Compound & Symmetry & System & Functional & Remark & Result & measured \\
\hline
Ge$_{2}$Sb$_{2}$Se$_{5}$ & P$\bar{3}$m1 & - & rev-vdW-DF2 & - & crystal density 5.764 g cm⁻³; average nearest-neighbor distance ⟨d$_{NN}$⟩ 2.816 Å; unit-cell edge length a 4.028 Å; c-axis lattice parameter 16.07 Å; ⟨d⟩ from the Sb site to its 3 NNs 2.808 Å & - \\
AuLiTe4 & P2/c & - & DFT-r2SCAN & - & crystal density 6.611 g cm⁻³; average nearest-neighbor distance ⟨d$_{NN}$⟩ 2.711 Å; unit-cell edge length a 9.023 Å; b lattice parameter 4.644 Å; c-axis lattice parameter 10.16 Å; angle between the a and c axes of the conventional cell 122.5 degrees & - \\
GaInSb$_{2}$ & P3m1 & - & DFT-PBEsol & - & crystal density 5.628 g cm⁻³; average nearest-neighbor distance ⟨d$_{NN}$⟩ 2.698 Å; unit-cell edge length a 4.453 Å; c-axis lattice parameter 7.357 Å; ⟨d⟩ from the Sb site to its 4 NNs 2.739 Å & - \\
spinel Sn$_{3}$N$_{4}$ & - & - & DFT-PBEsol & - & crystal density 7.407 g cm⁻³; average nearest-neighbor distance ⟨d$_{NN}$⟩ 2.122 Å; unit-cell edge length a 9.042 Å; shortest distance between tin and a neighbouring atom 2.098 Å & density 7.42 g/cm³ (γ, spinel), a = 9.037 Å (powder, neutron diffraction) \\
Na2Pd3Se4 & Fddd & - & DFT-PBEsol & - & crystal density 5.727 g cm⁻³; average nearest-neighbor distance ⟨d$_{NN}$⟩ 2.594 Å; unit-cell edge length a 6.556 Å; b lattice parameter 10.14 Å; c-axis lattice parameter 23.77 Å; ⟨d⟩ from the Na site to its 17 NNs 3.543 Å & - \\
ScP & Fm-3m & - & DFT (LDA) & - & crystal density 3.570 g cm⁻³; average nearest-neighbor distance ⟨d$_{NN}$⟩ 2.604 Å; unit-cell edge length a 5.208 Å; ⟨d⟩ from the P site to its 6 NNs 2.604 Å & density 3.28 g/cm³ (X-ray), a = 5.313 Å (NaCl type, powder) \\
BiInRh$_{2}$La & I4mm & - & DFT-PBEsol & - & crystal density 9.893 g cm⁻³; average nearest-neighbor distance ⟨d$_{NN}$⟩ 2.772 Å; unit-cell edge length a 4.442 Å; c-axis lattice parameter 11.38 Å; ⟨d⟩ from the La site to its 16 NNs 3.535 Å & - \\
LiCl & I4/mmm & - & rev-vdW-DF2 & - & crystal density 1.749 g cm⁻³; unit-cell edge length a 3.503 Å & LiCl (rock-salt, Fm-3m): density 2.068 g/cm³ (298 K) \\
cubic PtK$_{2}$I$_{6}$ & - & - & DFT-r2SCAN & - & crystal density 4.798 g cm⁻³; average nearest-neighbor distance ⟨d$_{NN}$⟩ 2.978 Å; unit-cell edge length a 11.27 Å; ⟨d⟩ from the K site to its 12 NNs 3.987 Å & density 5.18 g/cm³ \\
Hf₃TeSSe₄ & Cm & - & DFT-PBEsol & - & crystal density 7.376 g cm⁻³; average nearest-neighbor distance ⟨d$_{NN}$⟩ 2.621 Å; unit-cell edge length a 6.438 Å; b lattice parameter 11.16 Å; c-axis lattice parameter 6.339 Å; angle between the a and c axes of the conventional cell 91.19 degrees & - \\
Ge2Au2Te5 & P3m1 & P3m1 order with 43% unlike pairs & DFT-PBEsol & - & crystal density 8.805 g cm⁻³; average nearest-neighbor distance ⟨d$_{NN}$⟩ 2.838 Å & - \\
Zn2La & Fd-3m & - & DFT-PBE & - & crystal density 6.988 g cm⁻³; average nearest-neighbor distance ⟨d$_{NN}$⟩ 2.992 Å; unit-cell edge length a 8.003 Å; ⟨d⟩ from the Zn site to its 6 NNs 2.830 Å & - \\
InS & Fm-3m & - & DFT-PBEsol & - & crystal density 5.614 g cm⁻³; average nearest-neighbor distance ⟨d$_{NN}$⟩ 2.790 Å; unit-cell edge length a 5.581 Å; ⟨d⟩ from the S site to its 6 NNs 2.790 Å & InS (Pnnm): density 5.18 g/cm³ \\
wolframite-type MgWO4 & P2/c & - & DFT-PBE & - & crystal density 6.666 g cm⁻³; average nearest-neighbor distance ⟨d$_{NN}$⟩ 1.894 Å; unit-cell edge length a 4.733 Å; b lattice parameter 5.752 Å; c-axis lattice parameter 4.981 Å; angle between the a and c axes of the conventional cell 90.67 degrees & density 6841 kg/m³, a = 4.686, b = 5.674, c = 4.927 Å (powder XRD, on the paper's own axes) \\
SnAl$_{2}$SrO$_{6}$ & R3 & - & DFT-PBE & - & crystal density 5.344 g cm⁻³; average nearest-neighbor distance ⟨d$_{NN}$⟩ 1.977 Å; unit-cell edge length a 5.288 Å; c-axis lattice parameter 13.72 Å; ⟨d⟩ from the Sr site to its 6 NNs 2.530 Å & - \\
B2 PtMn & Pm-3m & - & DFT-PBEsol & not the ground state & crystal density 14.25 g cm⁻³; average nearest-neighbor distance ⟨d$_{NN}$⟩ 2.665 Å; unit-cell edge length a 3.077 Å; shortest distance between platinum and a neighbouring atom 2.665 Å & - \\
TaWS$_{3}$Te & P3m1 & - & PBE+D3(BJ) & - & crystal density 8.348 g cm⁻³; average nearest-neighbor distance ⟨d$_{NN}$⟩ 2.491 Å; unit-cell edge length a 3.311 Å; c-axis lattice parameter 12.33 Å; ⟨d⟩ from the Ta site to its 6 NNs 2.470 Å & - \\
cubic Ir$_{2}$CuS$_{4}$ & - & -4.5% biaxial strain in the (001) plane & DFT-PBE & - & crystal density 8.200 g cm⁻³; average nearest-neighbor distance ⟨d$_{NN}$⟩ 2.306 Å; distance from sulfur to the closest atom in its first coordination shell 2.289 Å; longest S bond length in the first coordination shell 2.383 Å; perpendicular strain ε$_{⊥}$ along the (001) normal 4.521 % & unstrained Ir2CuS4 (cuproiridisite, Fd-3m): density 7.84 g/cm³ \\
MoReSe$_{4}$ & P$\bar{6}$m2 & - & PBE+D3(BJ) & - & crystal density 8.522 g cm⁻³; average nearest-neighbor distance ⟨d$_{NN}$⟩ 2.527 Å; unit-cell edge length a 3.264 Å; c-axis lattice parameter 12.63 Å; ⟨d⟩ from the Re site to its 6 NNs 2.526 Å & - \\
Hf$_{2}$Sb & P4/nmm & - & DFT-PBE & - & crystal density 11.96 g cm⁻³; average nearest-neighbor distance ⟨d$_{NN}$⟩ 2.901 Å; unit-cell edge length a 4.092 Å; c-axis lattice parameter 7.942 Å; average distance from the Hf site to its first coordination shell 3.165 Å & - \\
Heusler LiPd2Ga & Fm-3m & - & DFT-PBEsol & - & crystal density 9.045 g cm⁻³; average nearest-neighbor distance ⟨d$_{NN}$⟩ 2.584 Å; unit-cell edge length a 5.968 Å; ⟨d⟩ from the Ga site to its 8 NNs 2.584 Å & - \\
AlCoMnTa & F$\bar{4}$3m & - & DFT-PBE & - & crystal density 10.20 g cm⁻³; average nearest-neighbor distance ⟨d$_{NN}$⟩ 2.572 Å; unit-cell edge length a 5.940 Å; ⟨d⟩ from the Ta site to its 8 NNs 2.572 Å & - \\
Ge$_{2}$BiIn$_{3}$Te$_{8}$ & Pm & - & DFT-r2SCAN & - & crystal density 6.587 g cm⁻³; average nearest-neighbor distance ⟨d$_{NN}$⟩ 2.876 Å; unit-cell edge length a 7.230 Å; b lattice parameter 4.171 Å; c-axis lattice parameter 14.44 Å; angle between the a and c axes of the conventional cell 95.41 degrees & - \\
cubic TiPbO$_{3}$ & Pm$\bar{3}$m & started as Pmmm & DFT-PBEsol & - & crystal density 8.345 g cm⁻³; average nearest-neighbor distance ⟨d$_{NN}$⟩ 2.123 Å; unit-cell edge length a 3.921 Å; shortest distance between lead and a neighbouring atom 2.773 Å & a = 3.96 Å (cubic perovskite); TiPbO3 (P4mm): density 7.9 g/cm³ (single crystal) \\